Simulation summary

* CeCoSn$_2$ in P2$_1$/m: r²SCAN calculated E$_{gap}$ 0.0 eV
* LiBa$_2$CaLaSi$_2$N$_6$ in Cc: r2SCANh calculated E$_{gap}$ 3.1 eV
* Na$_2$Zn$_2$Al$_7$P$_9$ in R3m: HSE calculated E$_{gap}$ 1.9 eV
* La$_3$Y$_3$O$_8$(NO$_3$)$_2$ in P$\bar{1}$: HSE calculated E$_{gap}$ 3.4 eV
* InGaAs2 in Pna21: HSE calculated E$_{gap}$ 0.9 eV; vs lab value: Ga0.5In0.5As (alloy, F-43m): band gap = 0.75 eV
* Ca$_5$Cu$_6$PbP$_6$ in P$\bar{3}$1m: HSE calculated E$_{gap}$ 0.0 eV
* rutile GeO$_2$ in P4$_2$/mnm: DD-r2SCANH with spin-orbit coupling calculated E$_{gap}$ 5.0 eV; vs lab value: band gap = 4.68 eV (rutile)
* beta-GaSe: HSE06+D3 calculated E$_{gap}$ 1.8 eV; vs lab value: band gap = 1.98 eV (295 K, optical absorption)
* Sr$_3$As$_8$Te$_3$ in Pmn2$_1$: r2SCAN+rVV10 calculated E$_{gap}$ 0.5 eV
* chalcopyrite AgAlSe$_2$: HSE calculated E$_{gap}$ 2.3 eV; vs lab value: band gap = 2.7 eV (powder, diffuse reflectance)
* ThRu$_3$ in R$\bar{3}$m: r²SCAN calculated E$_{gap}$ 0.0 eV
* ordered Sr$_2$Ag$_3$Mg$_{0.5}$Hg$_{0.5}$As$_3$O$_{12}$ in P$\bar{1}$: r2SCANh calculated E$_{gap}$ 2.4 eV
* Ba2ZnTaO6 in Fm-3m: r²SCAN calculated E$_{gap}$ 0.0 eV
* Cu$_3$Al$_{15}$TeS$_{23}$ in P1: r2SCAN+rVV10 calculated E$_{gap}$ 1.9 eV
* YSiTe$_3$ in R$\bar{3}$: HSE calculated E$_{gap}$ 1.6 eV
* CsLi$_2$Ti$_{30}$Mo$_6$N$_{39}$ in P$\bar{3}$: r²SCAN calculated E$_{gap}$ 0.0 eV